As measured, Li2CO3 (C2/c) has an optical gap of 7.5 eV (roughly, between 7.1 and 7.6 eV by the onset's assumed shape, at 295 K, by reflection electron energy loss spectroscopy). When zabuyelite (dilithium carbonate) is calculated with HSE06 hybrid DFT, the calculated lowest direct bandgap is 7.336 eV. When Sc4La3BiO12 (P1) (+2% biaxial strain in the (001) plane, other dimensions held) is calculated with GGA-PBEsol, the calculated lowest direct bandgap is 3.410 eV. We ran GGA-PBEsol on Al5BN6 (P31m, No. 157) (uniaxially strained by +1% along [0001]) and found that its calculated lowest direct bandgap is 4.455 eV. We ran TASK on MgS2SeZn2 (I-4m2, No. 119) (strained +0.75% in shear between [110] and [001]) and found that its calculated lowest direct bandgap is 3.686 eV. We ran HSE06 hybrid DFT on Mg3SSe2 (Immm) (at 2.5 GPa) and found that its calculated lowest direct bandgap is 2.979 eV. When Pb4HgS2Se3 (R3m) is calculated with HSE06 hybrid DFT, the calculated lowest direct bandgap is 1.350 eV. We ran r2SCAN meta-GGA on AuHfIn (F-43m, No. 216) (under biaxial strain of -1% in the (001) plane) and found that its calculated lowest direct bandgap is 0.981 eV. When I6K2RbSc (R3, No. 146) is calculated with r²SCAN0, the calculated lowest direct bandgap is 4.833 eV.